Calculated properties

Formula, Space group, Case, experiment, Method, Remark, Result
ScZr4, I4/m, -, -, HSEsol, -, density of states within about 0.2 eV of the Fermi level 1.159 states/eV per atom
In4O4I3Br, "Cm, monoclinic", -, -, r²SCAN+D3(BJ), -, density 5.883 g/cm³; mean distance to the nearest neighbour 2.437 Å; lattice constant a 19.00 Å; lattice constant b 3.991 Å; lattice constant c 7.339 Å; β of the conventional cell 93.77 °
SrBaPCl, P3m1, -, -, PET-OMAD-S+D3(BJ) (machine-learned potential), -, formation energy -1.67 eV per atom
GaAl5P3As3, Pmm2, on the lattice of GaAl5P3Sb3, -, PBEsol, -, calculated smallest direct gap 1.096 eV
LiI, "P-3m1, trigonal", -, LiI (Fm-3m): refractive index = 1.955 (at 589.3 nm), HSE06+BSE, -, binding energy of the lowest direct exciton 0.631 eV; energy of the lowest bright exciton 4.588 eV; refractive index at 589 nm with excitons 2.009
Ca8N2Bi2TeSe, "Amm2, orthorhombic", -, -, PBEsol, -, transverse speed of sound in a polycrystal 2.614 km/s; elastic Debye temperature 294.2 K
Cs2MgBr4, "I4/mmm, tetragonal", -, -, LDA, -, mean electronic relative permittivity 3.050; long-wavelength refractive index (mean over directions) 1.746; birefringence (extraordinary less ordinary index) -0.026
Cd2WMoN4, P-6m2, -, -, LDA, -, density of states within about 0.2 eV of the Fermi level 0.121 states/eV per atom
stannite Cu2HgGeS4, -, "biaxial ε∥ = -1%, (110) plane", -, PBEsol, -, "energy relative to the unstrained cell 1.683 meV/atom; mean in-plane stress, positive in tension -1.394 GPa"
Cu2Al, P-3m1, -, -, PBEsol, -, volume 12.3 Å³ per atom
ScY2AlO6, "C2/m, monoclinic", -, -, PBEsol, -, lowest optical phonon at the zone centre (negative if imaginary) 34.49 cm⁻¹; mean electronic relative permittivity 4.548; long-wavelength refractive index (mean over directions) 2.132
ScCo3Al4, "Im-3m, cubic", -, -, r2SCAN, -, formation energy -0.17 eV per atom
Sr2VWO6, "Fm-3m, cubic", -, -, HSE06, not the ground state, net magnetic moment 0.30 μB per atom
TiFe2Pb, "Fm-3m, cubic", -, -, LDA, -, lowest optical phonon at the zone centre (negative if imaginary) 205.6 cm⁻¹
Zr2S3Te, P3m1, -, -, rVV10, -, formation energy -1.47 eV per atom
Ba3GeSn2O9, P-3m1, -, -, SevenNet-0 (machine-learned potential), -, lowest optical phonon at the zone centre (negative if imaginary) 99.99 cm⁻¹
In5As4Sb, R3m, -, -, PBEsol, -, lowest optical phonon at the zone centre (negative if imaginary) 26.93 cm⁻¹
CaZnGa2, "Cmcm, orthorhombic", -, -, r²SCAN+rVV10, -, density of states within about 0.2 eV of the Fermi level 0.326 states/eV per atom
Zr3SSe5, "P3m1, trigonal", "biaxial ε∥ = +2%, (0001) plane", -, r²SCAN+D3(BJ), -, calculated smallest direct gap 1.141 eV
SrCaAu2Ga2, P-3m1, +1.5% uniaxial strain along [1-100], -, HISS, -, "density of states within about 0.2 eV of the Fermi level 0.415 states/eV per atom; energy relative to the unstrained cell 1.226 meV/atom; uniaxial stress, positive in tension 1.316 GPa"
CaMg2H6, "P4/mmm, tetragonal", "ε_biax = +2.4% in the (110) plane, all other strains zero", -, PET-MAD-S 1.6 (machine-learned potential), -, "energy relative to the unstrained cell 4.880 meV/atom; mean in-plane stress, positive in tension 2.635 GPa"
Sc5Cr, "Cmmm, orthorhombic", -, -, PET-OMat-S (machine-learned potential), not the ground state, formation energy 0.13 eV per atom
HfTi2NbN4, Pmm2, -, -, PET-OMat-S (machine-learned potential), without LO-TO splitting, highest zone-center phonon frequency 704 cm⁻¹
Bi2S2Te, "C2/m, monoclinic", -, -, HSE06+D3(BJ), -, calculated band gap 1.64 eV
α-MoB, -, "ε_biax = +1.6% in the (100) plane, all other strains zero", -, r²SCAN+rVV10+SOC, -, "density of states within about 0.2 eV of the Fermi level 0.333 states/eV per atom; energy relative to the unstrained cell 12.33 meV/atom; mean in-plane stress, positive in tension 11.59 GPa"
InGa2Al3Sb6, P3m1, -, -, PBEsol, -, volume 29.8 Å³ per atom
Na2KPO4, "I-42m, tetragonal", -, -, r2SCAN, doubtful, hole mass (harmonic mean over directions) 4.426 m_e
W4S3Se5, P3m1, -, -, r²SCAN+D3(BJ), -, volume 19.5 Å³ per atom
In2AlGaP2Sb2, "Cm, monoclinic", "biaxial ε∥ = -1.6%, (010) plane", -, PET-MAD-S 1.6 (machine-learned potential), without LO-TO splitting, highest zone-center phonon frequency 369 cm⁻¹
HgS, R3m, -, HgS (P3121): band gap = 2.1 eV (red form), HSE06, -, calculated smallest direct gap 0.439 eV
CdPt5As, "P4/mmm, tetragonal", -, -, r2SCAN, -, lowest optical phonon at the zone centre (negative if imaginary) 65.61 cm⁻¹
ordered Sc0.5In0.5N, "R-3m, rhombohedral", -, -, PET-OMAD-S (machine-learned potential), -, volume 11.8 Å³ per atom